{"compound": "1T-Li2MnO2", "system": "under uniaxial strain of +1.5% in the [0001] direction", "method": "rigid-ion Morse (force field)", "lowest q = 0 optical phonon frequency ν_opt (minus sign if imaginary) [cm-1]": 207.9}
{"compound": "Janus SnSSe", "method": "LDA", "theoretical band gap E_g [eV]": 0.47, "measured": "SnSSe (alloy, P-3m1): band gap = 1.59 eV (nanostructure, diffuse reflectance)"}
{"compound": "Ga2AlAs3", "space_group": "I-4m2", "method": "HSE06@PBE", "theoretical band gap E_g [eV]": 1.32}
{"compound": "α-TiNBr", "space_group": "Pmmn", "system": "-4.5% uniaxial strain along [001]", "method": "PBE+D3(BJ)", "V/N [Å^3/atom]": 17.4, "measured": "unstrained TiNBr (Pmmn): volume = 18.26 Å³/atom (diffraction)"}